[r²SCAN] Mg5Cu (#189): phonon-limited basal-plane resistivity at 300 K = 6.877 uOhm cm, c-axis electron-phonon resistivity at 300 K = 5.250 uOhm cm, electron-phonon coupling strength λ = 0.230, average distance an electron travels between collisions at 300 K = 22.87 nm
[rigid-ion Morse (force field)] Ba2SnO4 (#55) (remark: doubtful: it relaxed to a cell whose proportions differ from the given one's by over 8%): cell volume per atom = 16.9 Å³ per atom [experiment: Ba2SnO4 (I4/mmm): volume 16.17 Å³/atom (diffraction)]
[GGA-PBEsol] LuMoN3 (#63), on the lattice of BiMoN3: lowest Γ-point phonon frequency excluding acoustic modes (imaginary reported as negative) = 66.20 cm^-1
[HSE] SnPbBe2SeTe3 (#6): ρ = 5.997 g/cm³, average distance from each atom to its closest neighbor = 2.532 angstrom, a-axis length = 6.948 angstrom, lattice parameter b = 4.013 angstrom, unit-cell edge length c = 8.319 angstrom, lattice parameter β (conventional cell) = 105.9 degrees
[SevenNet-l3i5+D3(BJ) (machine-learned potential)] Cs4TlCl5 (#79): Hill-averaged shear modulus GH = 5.20 GPa, polycrystalline Young's modulus (Hill) = 13.57 GPa, C11 = 28.24 GPa, C12 = 6.44 GPa, C13 = 1.55 GPa, C33 = 28.58 GPa
[HSE] Ti6PdSb2 (#189): electronic DOS in a window of about ±0.2 eV centered on the Fermi energy = 0.543 states/eV per atom
[PET-OMAD-S+D3(BJ) (machine-learned potential)] CuNbO3 (C2/m): cell volume per atom = 12.7 Å³ per atom [experiment: volume 13.54 Å³/atom (diffraction)]
[r²SCAN] CuAgCdSnS2Te2 (#5): cell volume per atom = 27.1 Å³ per atom
[r²SCAN] InGa3Al3P7 (#160) (remark: without LO-TO splitting): maximum zone-center phonon frequency (no LO-TO splitting) = 475 cm^-1
[AM05] BaBi2B2O7 (R32): average electron effective mass = 0.59 m_0
[LDA] Ba3Sc2O7 (#139): formation energy from the elements = -3.38 eV atom⁻¹
[r²SCAN] VRu2Zn (#123), at 16 GPa: a-axis length = 2.939 angstrom, unit-cell edge length c = 5.808 angstrom, ρ = 10.54 g/cm³, average distance from each atom to its closest neighbor = 2.527 angstrom, shortest bond length from Ru to its first coordination sphere = 2.519 angstrom, maximum first-shell bond length around ruthenium = 2.962 angstrom